formula	symmetry	case	functional	result	experiment
TiNbAlC	P-6m2	In substituting for Al (next to 6 Al and 6 Ti), under +0.5% of biaxial strain in the (0001) plane, 1 in 8	PBEsol	unit-cell parameter a 3.065 Å; unit-cell parameter c 13.84 Å; average distance from the dopant site to its 12 nearest neighbors 2.983 Å; ΔV/V (per-atom volumes) 0.550 %	-
BiTe	P-3m1	-	PBE+D3(BJ)	unit-cell parameter a 4.427 Å; unit-cell parameter c 23.80 Å	a = 6.47 Å (298 K)
Hf$_{2}$SnSiO$_{8}$	I$\bar{4}$m2	-	PBEsol	unit-cell parameter a 6.703 Å; unit-cell parameter c 6.365 Å; mass density 7.337 g/cc; mean nearest-neighbour (NN) spacing 1.839 Å; Si–neighbour distance averaged over the 4 closest atoms 1.650 Å	-
Ru2ZnGe	P4/mmm	-	PBEsol	unit-cell parameter a 2.984 Å; unit-cell parameter c 5.996 Å	-
LiAuO$_{2}$	C2/c	-	PBEsol	unit-cell parameter a 10.76 Å; lattice constant b 3.947 Å; unit-cell parameter c 5.314 Å; cell angle beta (conventional cell) 113.9 deg	-
Ge$_{3}$Si	R$\bar{3}$m	(0001) biaxial strain ε = +1% (a {111} plane of the underlying cubic structure)	PBE	unit-cell parameter a 4.057 Å; unit-cell parameter c 39.17 Å	-
Ag$_{9}$In$_{2}$Sn	P2/m	-	PBEsol	unit-cell parameter a 5.858 Å; lattice constant b 4.172 Å; unit-cell parameter c 9.250 Å	-
PdCoO$_{2}$ delafossite	-	-	PBE	unit-cell parameter a 2.861 Å; unit-cell parameter c 17.85 Å	a = 2.83, c = 17.745 Å (3R delafossite, powder X-ray diffraction)
WMoS$_{2}$Se$_{2}$	P3m1	S-site As (As$_{\mathrm{S}}$) (site 1 of 4), site fraction 1/12	r2SCAN+D3(BJ)	unit-cell parameter a 3.242 Å; unit-cell parameter c 25.29 Å; average distance from the dopant site to its 3 nearest neighbors 2.520 Å; ΔV/V (per-atom volumes) -0.024 %	-
Ru$_{4}$GeSi$_{3}$	R3	Ru-site Co (Co$_{\mathrm{Ru}}$) (next to 1 Ge, 6 Ru and 6 Si), site fraction 1/16	PBE	unit-cell parameter a 6.700 Å; unit-cell parameter c 8.325 Å; average distance from the dopant site to its 13 nearest neighbors 2.690 Å; ΔV/V (per-atom volumes) -0.847 %	-
InAl$_{3}$O$_{6}$	Cm	-	PBE	unit-cell parameter a 12.40 Å; lattice constant b 3.069 Å; unit-cell parameter c 5.863 Å; mass density 4.451 g/cc; mean nearest-neighbour (NN) spacing 1.833 Å; In–neighbour distance averaged over the 6 closest atoms 2.162 Å	-
Hf6Ta2TeSSe14	-	sheet	PBE	unit-cell parameter a 12.80 Å; lattice constant b 14.78 Å; vertical distance between the top and bottom atoms 3.563 Å	-
YGaAlN3	Cc	-	PBEsol	unit-cell parameter a 10.18 Å; lattice constant b 5.808 Å; unit-cell parameter c 5.163 Å; cell angle beta (conventional cell) 90.03 deg	-
CaZrCo$_{4}$Si$_{4}$	C2/m	-	PBEsol	unit-cell parameter a 10.32 Å; lattice constant b 3.783 Å; unit-cell parameter c 7.547 Å	-
β-FeB	Pnma	-	PBE	unit-cell parameter a 5.410 Å; lattice constant b 2.946 Å; unit-cell parameter c 3.995 Å; mass density 6.953 g/cc; mean nearest-neighbour (NN) spacing 1.965 Å; minimum interatomic distance 1.792 Å	a = 5.505 Å (powder XRD, on the paper's own axes), density = 6.75 g/cm³
Ga2Al3P3As2	Imm2	-	PBE	unit-cell parameter a 3.959 Å; lattice constant b 19.78 Å; unit-cell parameter c 5.594 Å; mass density 3.511 g/cc; mean nearest-neighbour (NN) spacing 2.402 Å; minimum interatomic distance 2.387 Å	-
CdHgI$_{4}$	P$\bar{4}$m2	I-site Te (Te$_{\mathrm{I}}$) (next to 2 Cd), site fraction 1/16	PBE+D3(BJ)	unit-cell parameter a 4.417 Å; unit-cell parameter c 12.28 Å; average distance from the dopant site to its 2 nearest neighbors 2.768 Å; ΔV/V (per-atom volumes) -1.145 %	-
WZrSeTe$_{3}$	P3m1	-	rev-vdW-DF2	unit-cell parameter a 3.668 Å; unit-cell parameter c 13.76 Å	-
GeSi$_{7}$	Amm2	-	PBE	unit-cell parameter a 3.897 Å; lattice constant b 7.791 Å; unit-cell parameter c 11.01 Å	-
CaCo$_{2}$O$_{4}$	Cmcm	-	LDA	unit-cell parameter a 2.896 Å; lattice constant b 9.329 Å; unit-cell parameter c 9.346 Å; mass density 5.837 g/cc; mean nearest-neighbour (NN) spacing 1.921 Å; Ca–neighbour distance averaged over the 8 closest atoms 2.338 Å	-
4H-Ag	P63/mmc	-	PBEsol	unit-cell parameter a 2.873 Å; unit-cell parameter c 9.341 Å; mass density 10.73 g/cc; mean nearest-neighbour (NN) spacing 2.865 Å; minimum interatomic distance 2.865 Å	a = 2.886, c = 10 Å (diffraction); Ag (cubic close-packed, Fm-3m): density = 10.5 g/cm³
PtMoTe$_{4}$	P$\bar{6}$m2	-	rev-vdW-DF2	unit-cell parameter a 3.648 Å; unit-cell parameter c 13.27 Å	-
ScAlO$_{3}$	R3c	Al-site Pb (Pb$_{\mathrm{Al}}$), 25% Pb substitution	PBEsol	unit-cell parameter a 5.198 Å; unit-cell parameter c 13.92 Å; average distance from the dopant site to its 6 nearest neighbors 2.318 Å; ΔV/V (per-atom volumes) 10.74 %	-
In$_{3}$Ga$_{2}$AlP$_{6}$	Cm	P-site C (C$_{\mathrm{P}}$) (site 4 of 6), site fraction 1/18	PBE	unit-cell parameter a 14.91 Å; lattice constant b 3.990 Å; unit-cell parameter c 9.614 Å; average distance from the dopant site to its 4 nearest neighbors 2.173 Å; ΔV/V (per-atom volumes) -2.591 %	-
LiBiPb$_{2}$O$_{6}$	R3	Pb-site Ta (Ta$_{\mathrm{Pb}}$) (site 2 of 2), site fraction 1/6	PBEsol	unit-cell parameter a 5.726 Å; unit-cell parameter c 14.76 Å; average distance from the dopant site to its 6 nearest neighbors 2.014 Å; ΔV/V (per-atom volumes) -0.003 %	-
InGa$_{2}$Al$_{3}$N$_{6}$	P1	Ga-site Mg (Mg$_{\mathrm{Ga}}$) (site 2 of 2), site fraction 1/4	PBE	unit-cell parameter a 3.216 Å; lattice constant b 5.253 Å; unit-cell parameter c 8.638 Å; average distance from the dopant site to its 4 nearest neighbors 2.041 Å; ΔV/V (per-atom volumes) 1.018 %	-
HfPtSe3Te	P3m1	under -1% of biaxial strain in the (0001) plane	PBE+D3(BJ)	unit-cell parameter a 3.753 Å; unit-cell parameter c 11.51 Å	-
Ta3NbC4	P-6m2	Cl substituting for C (next to 5 Ta), 1 in 16	r2SCAN	unit-cell parameter a 3.748 Å; unit-cell parameter c 8.935 Å; average distance from the dopant site to its 5 nearest neighbors 2.575 Å; ΔV/V (per-atom volumes) 3.655 %	-
GeSb$_{2}$SeTe$_{3}$	-	free-standing 2D crystal	PBE	unit-cell parameter a 4.200 Å; vertical distance between the top and bottom atoms 10.87 Å	-
SrCo$_{2}$P$_{2}$	I4/mmm	-	PBEsol	unit-cell parameter a 3.731 Å; unit-cell parameter c 11.43 Å; mass density 5.585 g/cc; mean nearest-neighbour (NN) spacing 2.380 Å; minimum interatomic distance 2.188 Å	a = 3.794, c = 11.61 Å (ThCr2Si2 type)
InGaAl₂P₄	Pm	Pb at the In position, 1 in 4	PBE	unit-cell parameter a 6.921 Å; lattice constant b 3.972 Å; unit-cell parameter c 6.910 Å; average distance from the dopant site to its 4 nearest neighbors 2.651 Å; ΔV/V (per-atom volumes) 1.176 %	-
Mo$_{3}$C$_{2}$P	R32	C-site B (B$_{\mathrm{C}}$), site fraction 1/8	PBE	unit-cell parameter a 5.281 Å; unit-cell parameter c 8.884 Å; average distance from the dopant site to its 6 nearest neighbors 2.315 Å; ΔV/V (per-atom volumes) 0.544 %	-